Simulation summary

We ran DFT-r2SCAN on Cs4Au4Se2TeS (#44) and found that its electron effective mass is 0.41 m₀.
We ran DFT-PBEsol on TaC2 (#191) (using the TaB2 cell parameters) and found that its density of states within about 0.2 eV of the Fermi energy is 0.479 states/eV per atom and its mean magnitude of the group velocity on the Fermi surface is 7.948 10⁵ m/s.
Experiment gives unstrained Nb3Au2 (I4/mmm) a volume of 17.34 Å³/atom (diffraction). When Nb3Au2 (#139) (-1.5% uniaxial deformation along [100]) is calculated with PET-OMat-S (machine-learned potential), the mean atomic volume is 18.0 Å³/atom.
We ran PET-MAD-S 1.6 (machine-learned potential) on Mg2Cu6B (#225) and found that its mean atomic volume is 12.5 Å³/atom.
When BaAgCl6 (#166) is calculated with DFT-PBEsol, the lowest optical-branch frequency at the BZ center (negative for an imaginary mode) is 30.06 cm⁻¹.
We ran DFT-r2SCAN on ZnCd3In2P2N8 (P1) (remark: doubtful) and found that its static dielectric constant ε0 is 11.6.
We ran DFT-HSE06 on TiMoP (#59) (remark: doubtful: it includes the strain energy of another functional's geometry) and found that its formation energy from the elements is -0.81 eV/atom.
When MoWGe4 (#65) is calculated with optB86b-vdW, the formation energy from the elements is -0.06 eV/atom.
When Rb2AgAuTe2 (#187) (using the K2AgAuTe2 cell parameters) is calculated with DFT (LDA), the density of states within about 0.2 eV of the Fermi energy is 0.031 states/eV per atom.
We ran DFT-r2SCAN on Nb5Mo (#65) and found that its lowest optical-branch frequency at the BZ center (negative for an imaginary mode) is 115.8 cm⁻¹.
We ran PET-MAD-S 1.6+D3(BJ) (machine-learned potential) on SrCaNBr (#166) and found that its mean atomic volume is 22.0 Å³/atom.
When RbKZn2As2 (#164) is calculated with DFT-PBEsol (remark: without LO-TO splitting), the highest-frequency Γ mode without LO–TO splitting is 239 cm⁻¹.